{"compound": "VPt", "space_group": "#123", "method": "PET-OMAD-S (machine-learned potential)", "V/N [A^3/atom]": 13.8, "experiment": "volume = 14.08 Å³/atom (diffraction)"}
{"compound": "CaMgFe₆O₁₀", "space_group": "#38", "method": "PET-OMat-S (machine-learned potential)", "V/N [A^3/atom]": 10.7}
{"compound": "MgAgCu", "space_group": "#129", "method": "r²SCAN", "V/N [A^3/atom]": 15.8}
{"compound": "Cu₂ZnSnS₄", "space_group": "#5", "method": "PBEsol", "V/N [A^3/atom]": 19.4, "experiment": "Cu2ZnSnS4 (I-4): volume = 20.02 Å³/atom (293 K, diffraction)"}
{"compound": "GdNi₄Si", "space_group": "#65", "method": "HSE06", "V/N [A^3/atom]": 13.6}
{"compound": "Pt₄Au", "space_group": "#12", "method": "EAM (force field)", "V/N [A^3/atom]": 15.5}
{"compound": "Pb2CdSSe2", "space_group": "Imm2", "method": "r²SCAN", "V/N [A^3/atom]": 26.3}
{"compound": "Li₃MgO", "space_group": "#166", "method": "PET-OMat-S (machine-learned potential)", "V/N [A^3/atom]": 13.9}
{"compound": "Ta₂Ti₃Nb₄", "space_group": "#69", "method": "r2SCAN+D3(BJ)", "V/N [A^3/atom]": 17.4}
{"compound": "BaZnO₂", "space_group": "#152", "method": "HISS", "V/N [A^3/atom]": 16.6, "experiment": "volume = 17.00 Å³/atom (diffraction)"}
{"compound": "CrMn₂Ni₅", "space_group": "#139", "method": "PBEsol", "remark": "doubtful", "V/N [A^3/atom]": 10.9}
{"compound": "AgInSn₃", "space_group": "#12", "method": "PBEsol", "V/N [A^3/atom]": 25.5}
{"compound": "BaSrTi₂O₆", "space_group": "#44", "method": "PBEsol", "V/N [A^3/atom]": 12.3}
{"compound": "WSeS", "space_group": "#8", "method": "rev-vdW-DF2", "V/N [A^3/atom]": 19.4}
{"compound": "Pd₂AuSi₄", "space_group": "#166", "method": "r²SCAN", "V/N [A^3/atom]": 16.4}
{"compound": "Li₂SnO₃", "space_group": "#36", "method": "PET-MAD-S 1.6 (machine-learned potential)", "V/N [A^3/atom]": 11.9}
{"compound": "Ti₆Ta₂Mo", "space_group": "#147", "method": "EAM (force field)", "remark": "doubtful", "V/N [A^3/atom]": 17.6}
{"compound": "Ta2Nb3", "space_group": "Fmmm", "method": "PET-MAD-S 1.6 (machine-learned potential)", "V/N [A^3/atom]": 18.2}
{"compound": "Ta₂HfVC₃", "space_group": "#1", "method": "PBEsol", "V/N [A^3/atom]": 12.1}
{"compound": "As3SbSe2Te4", "space_group": "Cm", "method": "rev-vdW-DF2", "remark": "doubtful: the cell's symmetry or starting geometry may have kept it from a lower structure", "V/N [A^3/atom]": 27.3}
{"compound": "CaCdV₂O₇", "space_group": "#5", "method": "HSE06", "V/N [A^3/atom]": 14.5}
{"compound": "CaS₂C₂O₆F₆", "space_group": "#148", "method": "r2SCAN+D3(BJ)", "V/N [A^3/atom]": 15.1}
{"compound": "Ba₃As₂S₈", "space_group": "#164", "method": "r²SCAN", "V/N [A^3/atom]": 27.0}
{"compound": "Sr₂Pb", "space_group": "#62", "method": "PBEsol", "V/N [A^3/atom]": 37.6, "experiment": "volume = 38.47 Å³/atom (diffraction)"}